NaY2CuS4 (Cmcm) by PBE0 => computed lowest direct bandgap 2.662 eV
tungsten(VI) oxide (P4/nmm) by r²SCAN => average volume per atom 14.0 Å^3/atom [experiment: volume = 13.83 Å³/atom (diffraction)]
chromium vanadate-III by SCAN => highest spin magnetic moment among all atomic sites 2.764 μB [experiment: ordered moment = 2.1 μB (powder, for Cr, 4.2 K, low-resolution neutron diffraction)]
TaNbN (P4/nmm), [110] axis strained uniaxially by +1.6% by PBE => computed band-gap energy 0.00 eV
Mg2GeSiO6 (R3), +1% biaxial strain in the (0001) plane by HSE06@PBE => computed band-gap energy 6.28 eV
PbTl2GeTe2, nanosheet, +2.4% uniaxial strain along the shortest lattice vector, other dimensions fixed by PBEsol (remark: doubtful) => vacuum work function 5.20 eV
CoAl2 (P-3m1) by PBEsol (remark: without LO-TO splitting) => maximum zone-center phonon frequency (no LO-TO splitting) 349 cm⁻¹
TiCr2NbO8 (Cmmm), using the TiRu2NbO8 cell parameters by optB88-vdW => computed band-gap energy 0.00 eV
ordered WSe0.5Te1.5 (P3m1), biaxially strained by -1.6% in the (0001) plane by PBE+D3(BJ) => frequency of the lowest Γ-point optical mode (negative values denote imaginary frequencies) 28.90 cm⁻¹
MgCdZn4O6 (Cm) by PBE => lattice constant a 17.50 Å, lattice parameter b 3.338 Å, c 5.362 Å, density ρ 5.240 g/cm³, mean nearest-neighbour distance 2.010 Å, ∠(a, c) of the conventional cell 90.29 °
ordered InTe0.25Se0.25S0.5, nanosheet by PBE (remark: doubtful) => ionisation energy 5.93 eV
ordered YIn1.5Al0.5N3 (Cm) by vdW-DF-cx => computed lowest direct bandgap 0.541 eV
Ca3Co3In (Pm) by PBE => average volume per atom 21.7 Å^3/atom
BaSnO2 (P4/nmm) by vdW-DF-C09 (remark: doubtful) => directionally averaged hole effective mass (harmonic mean) 1.477 m0
YPb3 (Pm-3m) by rSCAN (remark: doubtful) => density of states within about 0.2 eV of the Fermi energy 0.519 states/eV per atom
Ti8Al4CN3 (P-3m1) by PET-OMat-S (machine-learned potential) => average volume per atom 13.5 Å^3/atom